Computed values

Task: estimate the HSE result for MnAl2O4 spinel (Fd-3m) (temperature: 300, grain: 20) (remark: without scattering by spins).
Answer: largest eigenvalue of the κ$_{l}$ tensor at room temperature (HSE06 + BTE) 19.04 W m-1 K-1, isotopically pure mean κ$_{L}$ at room temperature (HSE06, BTE) 19.05 W m-1 K-1, κ$_{lat}$ (a axis, 300 K, HSE06 BTE) 19.04 W m-1 K-1, b-axis lattice thermal conductivity at room temperature (HSE06, phonon BTE) 19.04 W m-1 K-1 and κ$_{L}$,c (300 K, BTE, HSE06) 19.04 W m-1 K-1

In the lab, NiYSb (F-43m) shows a thermal conductivity of 2.3 W/(m K) (300 K, lattice part).
Task: estimate the HSE result for half-Heusler NiYSb (temperature: 300).
Answer: largest eigenvalue of the κ$_{l}$ tensor at room temperature (HSE06 + BTE) 10.01 W m-1 K-1, isotopically pure mean κ$_{L}$ at room temperature (HSE06, BTE) 10.36 W m-1 K-1, HSE06-BTE ratio of four-phonon to total scattering for heat-conducting modes at room temperature 11.7 %, mean free path above which phonons carry half of the heat at room temperature (Boltzmann transport, HSE06) 25.3 nm, κ$_{lat}$ (a axis, 300 K, HSE06 BTE) 10.01 W m-1 K-1 and b-axis lattice thermal conductivity at room temperature (HSE06, phonon BTE) 10.01 W m-1 K-1